Computed values

Calculations on CNbV (space group No. 156) with PBEsol yield a c$_{44}$ of 19.35 GPa, an unscreened plasma energy in the basal plane of 2.762 eV, a ρ × λ (directional average) of 18.67 10⁻¹⁶ Ω m² and an in-plane ρλ product of 19.00 10⁻¹⁶ Ω m².

With PET-OMAD-S (machine-learned potential), we obtain for GeMoSi (space group No. 107) a c$_{44}$ of 142.5 GPa, a Poisson's ratio ν$_{H}$ in the Hill approximation of 0.196, a longitudinal sound speed in the polycrystalline material of 6.951 km s⁻¹, an aggregate shear-wave velocity V$_{S}$ of 4.276 km s⁻¹ and an elastic-constant Debye temperature T$_{D}$ of 582.4 K.

With SevenNet-l3i5 (machine-learned potential), we obtain for HfZrCN (space group P3m1) a c$_{44}$ of 99.09 GPa, a Poisson's ratio ν$_{H}$ in the Hill approximation of 0.283, a longitudinal sound speed in the polycrystalline material of 6.388 km s⁻¹, an aggregate shear-wave velocity V$_{S}$ of 3.514 km s⁻¹ and an elastic-constant Debye temperature T$_{D}$ of 501.1 K.

In experiments on Tc (hcp, P63/mmc), the Poisson's ratio is 0.31, the longitudinal speed of sound is 6220 m/s, or 6.22 km/s (polycrystal, 298 K) and the transverse speed of sound is 3270 m/s (polycrystal, 298 K). With PBEsol, we obtain for Tc (space group No. 225) a c$_{44}$ of 187.8 GPa, a ħω_p (directional average) of 10.63 eV, a ρ × λ (directional average) of 3.435 10⁻¹⁶ Ω m², a Poisson's ratio ν$_{H}$ in the Hill approximation of 0.298, a longitudinal sound speed in the polycrystalline material of 6.756 km s⁻¹ and an aggregate shear-wave velocity V$_{S}$ of 3.622 km s⁻¹.

Calculations on KMgSb (space group No. 129) with PET-OMAD-S (machine-learned potential) yield a c$_{44}$ of 11.34 GPa, a Poisson's ratio ν$_{H}$ in the Hill approximation of 0.240, a longitudinal sound speed in the polycrystalline material of 3.580 km s⁻¹, an aggregate shear-wave velocity V$_{S}$ of 2.093 km s⁻¹ and an elastic-constant Debye temperature T$_{D}$ of 219.8 K.

With PBEsol, we obtain for CsCl-type MgSc a c$_{44}$ of 56.26 GPa, a ħω_p (directional average) of 4.269 eV, a ρ × λ (directional average) of 10.02 10⁻¹⁶ Ω m² and a Poisson's ratio ν$_{H}$ in the Hill approximation of 0.257.

With PBEsol, we obtain for δ′-Al$_{3}$Li (space group No. 221) a c$_{44}$ of 42.18 GPa, a Poisson's ratio ν$_{H}$ in the Hill approximation of 0.234, a longitudinal sound speed in the polycrystalline material of 7.414 km s⁻¹, an aggregate shear-wave velocity V$_{S}$ of 4.369 km s⁻¹ and an elastic-constant Debye temperature T$_{D}$ of 571.6 K.

Calculations on B3 BeS (at 3 GPa) with PBEsol yield a c$_{44}$ of 86.75 GPa, a Poisson's ratio ν$_{H}$ in the Hill approximation of 0.240, a longitudinal sound speed in the polycrystalline material of 8.977 km s⁻¹, an aggregate shear-wave velocity V$_{S}$ of 5.251 km s⁻¹ and an elastic-constant Debye temperature T$_{D}$ of 723.8 K.

Calculations on AuGaO$_{2}$ (space group No. 194) with PET-OMAD-S (machine-learned potential) yield a c$_{44}$ of 34.00 GPa, a Poisson's ratio ν$_{H}$ in the Hill approximation of 0.337, a longitudinal sound speed in the polycrystalline material of 4.890 km s⁻¹, an aggregate shear-wave velocity V$_{S}$ of 2.428 km s⁻¹ and an elastic-constant Debye temperature T$_{D}$ of 354.8 K.

Calculations on CMoRuSi (space group No. 156) with MACE-MPA-0 (machine-learned potential) yield a c$_{44}$ of 66.80 GPa, a Poisson's ratio ν$_{H}$ in the Hill approximation of 0.326, a longitudinal sound speed in the polycrystalline material of 6.294 km s⁻¹, an aggregate shear-wave velocity V$_{S}$ of 3.199 km s⁻¹ and an elastic-constant Debye temperature T$_{D}$ of 467.3 K.

With PET-OMAD-S (machine-learned potential), we obtain for TlSbTe2 (space group R-3m) a c$_{44}$ of 30.31 GPa, a Poisson's ratio ν$_{H}$ in the Hill approximation of 0.276, a longitudinal sound speed in the polycrystalline material of 2.761 km s⁻¹, an aggregate shear-wave velocity V$_{S}$ of 1.537 km s⁻¹ and an elastic-constant Debye temperature T$_{D}$ of 160.2 K.

Calculations on Al$_{5}$RhW$_{2}$ (space group No. 123) with PET-MAD-S 1.6 (machine-learned potential) yield a c$_{44}$ of 87.22 GPa, a Poisson's ratio ν$_{H}$ in the Hill approximation of 0.293, a longitudinal sound speed in the polycrystalline material of 5.670 km s⁻¹, an aggregate shear-wave velocity V$_{S}$ of 3.068 km s⁻¹ and an elastic-constant Debye temperature T$_{D}$ of 414.7 K.

Measurements on BrNa (Fm-3m) at ambient pressure find a C44 of 10.15 GPa (single crystal, 298 K). Measurements on BrNa (NaCl structure, Fm-3m) at ambient pressure find a transverse speed of sound of 1.912 km/s (polycrystal, derived from elastic constants and density, VRH average). Measurements on BrNa (cubic, Fm-3m) at ambient pressure find a Poisson's ratio of 0.26 (polycrystal, 293 K) and a Debye temperature of 225 K (single crystal). Measurements on BrNa (rock salt, Fm-3m) at ambient pressure find a longitudinal speed of sound of 3.357 km/s (298 K, Hill average of single-crystal elastic constants, ultrasonic pulse). With PBEsol, we obtain for rock salt BrNa (at 2 GPa) a c$_{44}$ of 9.80 GPa, a Poisson's ratio ν$_{H}$ in the Hill approximation of 0.292, a longitudinal sound speed in the polycrystalline material of 3.807 km s⁻¹, an aggregate shear-wave velocity V$_{S}$ of 2.062 km s⁻¹ and an elastic-constant Debye temperature T$_{D}$ of 237.5 K.

With PET-OMAD-S (machine-learned potential), we obtain for SrCu2Se2 (space group I4/mmm) a c$_{44}$ of 16.36 GPa, a Poisson's ratio ν$_{H}$ in the Hill approximation of 0.328, a longitudinal sound speed in the polycrystalline material of 3.851 km s⁻¹, an aggregate shear-wave velocity V$_{S}$ of 1.948 km s⁻¹ and an elastic-constant Debye temperature T$_{D}$ of 242.0 K.

As measured, Pt (Fm-3m) has a C44 of 76.5 GPa (fcc), a plasma energy of 5.1 eV, a Poisson's ratio of 0.39 (298 K, annealed), a longitudinal speed of sound of 3.96 km/s (298 K) and a transverse speed of sound of 1730 m/s (293 K). With BLYP, we obtain for face-centered cubic Pt a c$_{44}$ of 34.48 GPa, a ħω_p (directional average) of 7.890 eV, a ρ × λ (directional average) of 3.847 10⁻¹⁶ Ω m², a Poisson's ratio ν$_{H}$ in the Hill approximation of 0.424, a longitudinal sound speed in the polycrystalline material of 3.527 km s⁻¹ and an aggregate shear-wave velocity V$_{S}$ of 1.279 km s⁻¹.

With SevenNet-l3i5 (machine-learned potential), we obtain for Ir2RhPt (space group I4/mmm) a c$_{44}$ of 127.7 GPa, a Poisson's ratio ν$_{H}$ in the Hill approximation of 0.353, a longitudinal sound speed in the polycrystalline material of 4.729 km s⁻¹, an aggregate shear-wave velocity V$_{S}$ of 2.254 km s⁻¹ and an elastic-constant Debye temperature T$_{D}$ of 307.7 K.